Simulation summary

B1 zinc telluride
functional: DFT (PBE)
bulk modulus: 54 GPa
lab value: ZnTe (cubic ZnS type, F-43m): bulk modulus = 51 GPa (mean cation polyhedral modulus, equals crystal's by symmetry)

beta-mercury sulfide (F-43m, cubic)
functional: r2SCAN meta-GGA
bulk modulus: 58 GPa
lab value: HgS (phase not stated): bulk modulus = 68.6 GPa

KPbCl3 (Pm-3m, cubic)
functional: PET-OMAD-S (machine-learned potential)
bulk modulus: 25 GPa

La4N2Se3 (Pnnm)
functional: SevenNet-l3i5 (machine-learned potential)
bulk modulus: 61 GPa

GeTi2O6 (C2, monoclinic)
functional: DFT (PBE)
bulk modulus: 12 GPa

ScAlP2 (R-3m)
functional: PET-OMAD-S (machine-learned potential)
bulk modulus: 104 GPa

GaNbS4 (P2/m)
functional: PET-OMAD-S+D3(BJ) (machine-learned potential)
bulk modulus: 51 GPa

MgPtZn (Imma, orthorhombic)
functional: SevenNet-l3i5 (machine-learned potential)
bulk modulus: 121 GPa

W3Cr5 (Cmm2, orthorhombic)
functional: PET-OMat-S (machine-learned potential)
bulk modulus: 239 GPa

Pt (platinum)
functional: r2SCAN meta-GGA
bulk modulus: 273 GPa
lab value: bulk modulus = 278 GPa (compressibility)

tungstenite (tungsten disulfide) (P63/mmc, hexagonal)
functional: rev-vdW-DF2
bulk modulus: 60 GPa
lab value: bulk modulus = 61 GPa

Ti2Fe4GeC (R-3m, rhombohedral)
functional: PET-OMat-S (machine-learned potential)
bulk modulus: 215 GPa

In3AlP2Bi2 (R3m, rhombohedral)
functional: DFT (PBEsol)
bulk modulus: 48 GPa

wurtzite zinc selenide
functional: DFT-LDA
bulk modulus: 71 GPa
lab value: ZnSe (F-43m): bulk modulus = 59.5 GPa

Na2CdSi (F-43m, cubic)
functional: DFT (PBE)
bulk modulus: 33 GPa

CsCu4As3 (P4/mmm, tetragonal)
functional: PET-OMat-S (machine-learned potential)
bulk modulus: 37 GPa

Ba2PbSnO6 (P4/mmm, tetragonal)
functional: DFT (PBE)
bulk modulus: 111 GPa

TaNbMo3 (Cm, monoclinic)
functional: PET-MAD-S 1.6 (machine-learned potential)
bulk modulus: 169 GPa

CsLiTa2O6 (Fm-3m, cubic)
functional: SevenNet-l3i5 (machine-learned potential)
bulk modulus: 185 GPa

GaB5P6 (Cm, monoclinic)
functional: MACE-MPA-0 (machine-learned potential)
bulk modulus: 128 GPa

NaLaHf2O6 (P4/mmm, tetragonal)
functional: DFT (PBEsol)
bulk modulus: 175 GPa

CdHg2Se3 (Imm2, orthorhombic)
functional: MACE-MPA-0 (machine-learned potential)
bulk modulus: 39 GPa

SnHfO3 (Pm-3m)
functional: MACE-MPA-0 (machine-learned potential)
bulk modulus: 165 GPa

TiSn3Te8 (R-3m, rhombohedral)
functional: SevenNet-0 (machine-learned potential)
bulk modulus: 12 GPa

Mg4CdCuO6 (P2/m, monoclinic)
functional: PET-OMat-S (machine-learned potential)
bulk modulus: 135 GPa

Cs2SeBrF6 (Fm-3m, cubic)
functional: PET-MAD-S 1.6 (machine-learned potential)
bulk modulus: 17 GPa

BaZnAsF (P4/nmm)
functional: DFT-LDA
bulk modulus: 68 GPa
lab value: bulk modulus = 56 GPa (powder, synchrotron XRD in a diamond anvil cell to 17.5 GPa)

VFeSb (F-43m), on the lattice of NbFeSb
functional: r2SCAN meta-GGA
bulk modulus: 72 GPa

Hf8C3N3 (Cm, monoclinic), 67% unlike-species pairs, Cm ordering
functional: SevenNet-0 (machine-learned potential)
bulk modulus: 206 GPa

BaSrP4O12 (P2/m, monoclinic)
functional: MACE-MPA-0+D3(BJ) (machine-learned potential)
bulk modulus: 141 GPa

In3GaN3As (P3m1)
functional: GFN1-xTB (tight binding)
remark: doubtful: the cell is unstable against strain in DFT
bulk modulus: 70 GPa

In5GaAs6 (P31m, trigonal)
functional: PET-OMAD-S (machine-learned potential)
bulk modulus: 54 GPa